Calculated properties

compound & symmetry & theory & energy of formation [eV per atom] & expt. \\
\hline
orthorhombic perovskite TbFeO$_3$ & - & r²SCAN+U & -2.89 & formation enthalpy = -1384 kJ/mol (compiled experimental thermochemistry) \\
Sc$_8$In$_7$IrF$_{48}$ & R$\bar{3}$, rhombohedral & r²SCAN & -3.45 & - \\
wurtzite GaP & - & r²SCAN+rVV10 & -0.50 & GaP (sphalerite, F-43m): formation enthalpy = -24.9 kcal/mol (298 K, from cell with black phosphorus, emf) \\
HgCdTe$_2$ & I$\bar{4}$2d, tetragonal & r²SCAN & -0.38 & - \\
C15 YFe$_2$ & Fd$\bar{3}$m, cubic & r²SCAN & 0.04 & - \\
AgHg2BS4 & I-4 & r²SCAN+rVV10 & -0.26 & - \\
SiTe & Cmc2$_1$, orthorhombic & r²SCAN+rVV10 & -0.02 & - \\
Al$_{32}$SnGe$_{15}$S$_{16}$ & P$\bar{4}$, tetragonal & r²SCANh & -0.51 & - \\
CaRhSi$_3$ & I4mm, tetragonal & GGA-PBEsol & -0.69 & - \\
Li$_4$ZnSi & P6/mmm, hexagonal & r²SCAN & -0.22 & - \\
InCrO$_3$ & R3c, rhombohedral & r²SCAN+rVV10 & -2.16 & - \\
Cs$_6$Mn$_3$Cl$_{14}$ & P3, trigonal & r²SCAN+U+rVV10 & -1.85 & - \\